First-principles data

According to MACE-MPA-0 (machine-learned potential), BAl4PSb4 (space group R3m) has a volume of 26 Å^3/atom. According to r2SCAN meta-GGA, MgIrZn2O6 (space group R3) (at 15 GPa) has a volume of 10 Å^3/atom. At the MACE-MPA-0 (machine-learned potential) level, LaAg5Se4 (space group C2/m, no. 12) (+0.8% biaxial strain in the (100) plane) shows a volume of 25 Å^3/atom. At the MACE-MPA-0 (machine-learned potential) level, SnSiO4 (space group Cmmm) shows a volume of 10 Å^3/atom. According to PET-OMat-S (machine-learned potential), TiPdGe (space group P-62m, no. 189) (+2% uniaxial strain along [1-100]) has a volume of 16 Å^3/atom. Experiment gives unstrained TiPdGe (P-62m) a volume of 15.52 Å³/atom (293 K, diffraction). At the WC level, cubic Laves phase TiCo2 shows a volume of 12 Å^3/atom. In the lab, it shows a volume of 12.55 Å³/atom (diffraction). At the N12 level, Pb4Sb2S (space group I4/mmm, no. 139) shows a volume of 33 Å^3/atom. According to BEEF-vdW, Sc8AsPBi6 (space group Immm) has a volume of 26 Å^3/atom.